Calculated properties

Ga8P7As (space group R3m) / r²SCAN+D4 (remark: doubtful: it includes the strain energy of another functional's geometry) / heat of formation: -0.51 eV per atom
ordered ZnSe0.125Te0.875 (space group P3m1, #156) / LDA (remark: doubtful: it includes the strain energy of another functional's geometry) / heat of formation: -0.27 eV per atom
CrSi2 (space group Fddd, #70) / GAM / heat of formation: -1.08 eV per atom [expt.: CrSi2 (P6222): formation enthalpy -77.3 kJ/mol (298 K)]
TiIrGa5 (space group P4/mmm, #123) / r²SCAN / heat of formation: -0.41 eV per atom
La2Au3Ga (space group Pmm2, #25) / optB86b-vdW (remark: doubtful: it includes the strain energy of another functional's geometry) / heat of formation: -0.84 eV per atom
Ni2CuAl (space group I4/mmm) / r²SCAN / heat of formation: -0.38 eV per atom [expt.: Ni2CuAl (alloy, Pm-3m): formation enthalpy -155.6 kJ/mol (high-temperature direct reaction calorimetry)]
ordered Mg0.25Hg0.75S0.5Te0.5 (space group Amm2, #38) / SCAN+rVV10 / heat of formation: -0.42 eV per atom
MgC2 (space group P42/mnm) / LDA / heat of formation: 0.52 eV per atom [expt.: formation enthalpy 87.86 kJ/mol (tetragonal, 298.15 K)]
La6Zn4AlSi (space group I4/mmm, #139) / rev-vdW-DF2 (remark: doubtful: it includes the strain energy of another functional's geometry) / heat of formation: -0.37 eV per atom
BaPbGa2Al2Se8 (space group P422) / HSE / heat of formation: -1.08 eV per atom
Cd2AsBr (space group I-42d, #122) / r²SCAN-L / heat of formation: -0.51 eV per atom
Ta5Ru (space group P4/mmm, #123) / OFR2 / heat of formation: -0.18 eV per atom
AlCo6P4 (space group P-6m2, #187) / PET-OMat-S (machine-learned potential) / heat of formation: -0.58 eV per atom
ZnAl2GeO6 (space group P-3m1) / HSE06+D3(BJ) (remark: doubtful: it includes the strain energy of another functional's geometry) / heat of formation: -2.28 eV per atom
Ag2Fe2SeTe3 (space group C2) / AM05 (remark: not the ground state; doubtful: it includes the strain energy of another functional's geometry) / heat of formation: 0.15 eV per atom
TiCu3Ga4 (space group P4/mmm, #123) / rVV10 (remark: doubtful: it includes the strain energy of another functional's geometry) / heat of formation: -0.09 eV per atom